[r2SCAN+D3(BJ)] BaSrRhO3 (space group C2/m, No. 12), (100)-oriented surface, 6.5 Å thick film: work function = 2.2 eV
[DFT-PBEsol] diplatinum silicide (space group P31m, No. 157), Pt-site Pb (Pb_Pt) (11-fold site), 1 of 18 replaced: substitution energy = 2.2 eV
[PET-OMat-S (machine-learned potential)] YScSi3Ge3 (space group C2/m): bulk modulus = 79 GPa
[optB88-vdW] bcc tungsten: density of states within about 0.4 eV of the Fermi level = 0.483 states/eV per atom
[DFT-PBEsol] PdCu3, (100) film, about 7 Å thick: work function = 4.8 eV
[PET-OMat-S (machine-learned potential)] MoRh3Al2 (space group P4/mmm, No. 123): bulk modulus = 214 GPa
[DFT-r2SCAN] ZnSnPSb (space group Cc): formation energy = -0.2 eV/atom
[DFT-r2SCAN] Sc3In3Ga2N8 (space group C2/m, No. 12), N-site S (S_N) (site 5 of 5), 1 of 24 replaced: lattice constant a = 10.12 Å, lattice constant b = 4.589 Å, lattice constant c = 9.062 Å, mean distance from the doped site to its 6 nearest neighbours = 2.476 Å, change in volume per atom = 3.090 %
[HSEsol] Ti3Ge (space group Pm-3n), Zn substituting for Ge, 1 in 8: density of states within about 0.4 eV of the Fermi level = 0.965 states/eV per atom
[DFT-PBEsol] In2Al3PSb4 (space group Imm2), neutral P-on-Sb antisite (site 1 of 4), 50-atom cell, from the pure elements: formation energy = -0.3 eV
[HSEsol] LaYAgZn (space group F-43m, No. 216), (110)-oriented surface, 12.9 Å thick film: work function = 3.2 eV
[PET-OMat-S (machine-learned potential)] NbMo3S4Se4 (space group Pmm2, No. 25), S-site Cl (Cl_S) (next to 3 Mo), 1 of 16 replaced (remark: doubtful: it includes the strain energy of another functional's geometry): substitution energy = 0.4 eV
[r2SCAN+D3(BJ)-ATM] Sc2S (space group P6_3mc, No. 186), S-site Cl (Cl_S), 1 of 8 replaced: substitution energy = 1.4 eV
[DFT-PBEsol] Co4Ni3 (space group Immm, No. 71), (110)-oriented surface, 6.0 Å thick film: surface energy = 2.4 J/m2
[DFT-PBEsol] Ti3AgAl4 (space group P2/m, No. 10): density of states within about 0.4 eV of the Fermi level = 0.727 states/eV per atom, shear modulus (Hill average) = 56.30 GPa, Young's modulus (Hill average) = 145.7 GPa, Poisson's ratio (Hill average) = 0.294
[DFT-r2SCAN] Ag6Ni2RhAu3 (space group Cmmm, No. 65): density = 12.69 g/cm³, mean distance to the nearest neighbour = 2.728 Å, lattice constant a = 3.955 Å, lattice constant b = 11.93 Å, lattice constant c = 8.087 Å, mean distance from Ni to its 12 nearest neighbours = 2.760 Å
[DFT-HSE06] W3MoSSe7 (space group Pm, No. 6), neutral vacant W site (Va_W) (site 2 of 3), 24-atom supercell, referenced to the pure elements (remark: doubtful: it includes the strain energy of another functional's geometry): formation energy = 5.4 eV
[optB88-vdW] cesium tetrabromogallate (space group Pnma, No. 62), neutral vacant Ga site (Va_Ga), 24 atoms per supercell: net spin moment of the cell = 1.002 μB, largest spin moment on one atom = 0.352 μB
[DFT-PBEsol] In2NP (space group Cm, No. 8), neutral vacant In site (Va_In) (site 3 of 6), 36-atom supercell, referenced to the pure elements: formation energy = 4.2 eV
[DFT-PBEsol] InAl4PAs4 (space group Cm, No. 8), (010)-oriented surface, 4.0 Å thick film: surface energy = 0.6 J/m2
[DFT-HSE06] Y2IrIn (space group P4/mmm, No. 123), In-site Hg (Hg_In), 1 of 8 replaced (remark: doubtful: it includes the strain energy of another functional's geometry): substitution energy = 0.1 eV
[DFT (LDA)] Rh4Pt5, thin film exposing the (110) face, ~12 Å thick ({100} of the parent cubic lattice), outermost Pt replaced by Ni: magnetic moment = 0.3 μB/atom
[DFT-PBEsol] InGaZnO4 (space group R3m), Lu substituting for In, 1 in 4: lattice constant a = 3.332 Å, lattice constant c = 25.64 Å, mean distance from the doped site to its 6 nearest neighbours = 2.230 Å, change in volume per atom = 0.630 %
[DFT-HSE06] Y4Ru3Ni (space group I4/mmm): density of states within about 0.2 eV of the Fermi level = 0.448 states/eV per atom
[PET-MAD-S 1.6 (machine-learned potential)] In2GaP3 (space group P2_1, No. 4), In-site Pb (Pb_In) (site 2 of 2), 1 of 8 replaced: substitution energy = 1.4 eV
[DFT-r2SCAN] Ti2Co3Ga (space group P-3m1), (10-10) surface, 7.1 Å film (remark: doubtful): density of states within about 0.2 eV of the Fermi level = 0.520 states/eV per atom, spin polarisation near the Fermi level = 32.50 %, largest spin moment on one atom = 1.549 μB
[DFT-HSE06] Ir3Zn7 (space group C2/m, No. 12), (100)-oriented surface, 13.3 Å thick film: work function = 4.7 eV
[DFT-r2SCAN] Mg2Sc2Au3Zn (space group P-4m2, No. 115): density of states within about 0.4 eV of the Fermi level = 0.463 states/eV per atom
[DFT-PBEsol] Nb3W5 (space group Im-3m, No. 229), neutral vacant W site (Va_W) (next to 6 Nb and 2 W), 32 atoms per supercell: density of states within about 0.4 eV of the Fermi level = 0.637 states/eV per atom
[DFT-HSE06] α-AgGaO2 (space group R-3m): volume = 12 Å³/atom [experiment: AgGaO2 (Pna21): volume 13.59 Å³/atom (293 K, diffraction)]
[DFT-r2SCAN] In2GaAlO6 (space group P1, No. 1), neutral vacant In site (Va_In) (4-fold site), 30-atom supercell, referenced to the pure elements (remark: doubtful: two programs disagree under PBEsol): formation energy = 7.7 eV
[DFT (LDA)] Y3PtIn5 (space group P-62m, No. 189), (10-10)-oriented surface, 19.2 Å thick film: density of states within about 0.2 eV of the Fermi level = 0.481 states/eV per atom